Computed values

When tetragonal perovskite TiSnO3 [P4mm] is calculated with r²SCAN+U, the modulus of rigidity (G) is 41 GPa and the Young's modulus E is 104 GPa.
We ran PBE0 on α-SnO and found that its calculated bandgap energy is 1.4 eV. In experiments on it, the band gap is 0.7 eV.